Calculated properties

Sc3GeS2 (P-3m1), (11-20) surface, 3.7 Å film; r²SCAN; surface energy per unit area 1.17 J m-2
TiVO<sub>4</sub> (P2<sub>1</sub>2<sub>1</sub>2<sub>1</sub>); MACE-MPA-0 (machine-learned potential); S-wave velocity of the polycrystalline material 4.060 km/s; Debye temperature from elastic wave velocities 609.9 K
TaNbSn2S4Se4 (P-1); rVV10 (remark: doubtful: the cell and its end members may not have kept one structure); excess enthalpy over a mechanical mixture of C2/m NbSnS<sub>2</sub>Se<sub>2</sub> and C2/m TaSnS<sub>2</sub>Se<sub>2</sub> -0.817 meV per atom
Ti<sub>5</sub>Mo (P-1), (001) facet, film thickness 19.8 Å; r2SCAN+SOC; work function 4.28 eV
Ga<sub>7</sub>Al<sub>3</sub> (P-1), Ge<sub>Ga</sub> (site 4 of 4), sublattice concentration 1/28; LDA (remark: doubtful: it includes the strain energy of another functional's geometry); substitution energy 0.12 eV
hafnium triselenide (HfSe<sub>3</sub>) (P2<sub>1</sub>/m); r2SCAN+D3(BJ); a-axis lattice constant 5.397 Å; cell parameter along the b axis 3.723 Å; length of lattice vector c 9.456 Å [experiment: a = 5.379 Å (295 K, powder X-ray diffraction, on the paper's own axes)]
Ba<sub>2</sub>Cu<sub>2</sub>SSe<sub>2</sub> (C2/m), Pb<sub>Cu</sub>, sublattice concentration 1/8; PBEsol (remark: doubtful); substitution energy 1.21 eV
InGa<sub>3</sub>As<sub>3</sub>Sb (Amm2), V<sub>Ga</sub><sup>0</sup> (next to 2 As and 2 Sb), 32-atom simulation cell; LDA; calculated energy separation between the highest filled and lowest empty states 0.000 eV